Formula	Space group	Case	Method	Remark	Result	experiment
Pb5SnTe6	P-31m	-	PBEsol	-	E_f -0.32 eV atom⁻¹	-
tetragonal yttrium orthoniobate	-	-	r2SCAN	-	volume per atom 12.4 Å³/atom	YNbO4 (C2/c): volume = 12.36 Å³/atom (diffraction)
Zn2Au3AgMg2Ca2	C2	-	MACE-MPA-0 (machine-learned potential)	-	volume per atom 21.6 Å³/atom	-
Be2CaPAs	I4mm	-	r2SCAN	-	frequency of the lowest Γ-point optical mode (negative values denote imaginary frequencies) 98.67 cm-1	-
AgNiCaSi2	I-4m2	-	MS2	-	calculated bandgap 0.00 eV	-
ZnPbRb2F6	Fm-3m	-	PET-MAD-S 1.6 (machine-learned potential)	without LO-TO splitting	maximum zone-center phonon frequency (no LO-TO splitting) 486 cm-1	-
V2GaInAs4	Amm2	-	HSE06	-	net spin moment 0.50 Bohr magnetons per atom	-
ZrHf2N	Immm	-	PBEsol	-	DOS within ~0.2 eV of EF 0.683 states/eV per atom; average band velocity magnitude at EF 3.039 10⁵ m/s; orientationally averaged unscreened plasma frequency 3.745 eV; mean ρ0 × λ over crystal directions 13.59 10⁻¹⁶ Ω m²	-
RbYTe2	R-3m	-	LDA	doubtful: it includes the strain energy of another functional's geometry	E_f -1.40 eV atom⁻¹	-
MgCa3N	Pm-3m	-	r2SCAN	-	DOS within ~0.2 eV of EF 0.628 states/eV per atom; orientationally averaged unscreened plasma frequency 3.781 eV; mean ρ0 × λ over crystal directions 16.63 10⁻¹⁶ Ω m²	-
MnCaF6	R-3	-1.5% uniaxial strain parallel to [0001]	HISS	-	calculated bandgap 6.85 eV	-
WScMg2O6	R3	-	PBEsol	-	bulk modulus B0 170 GPa	-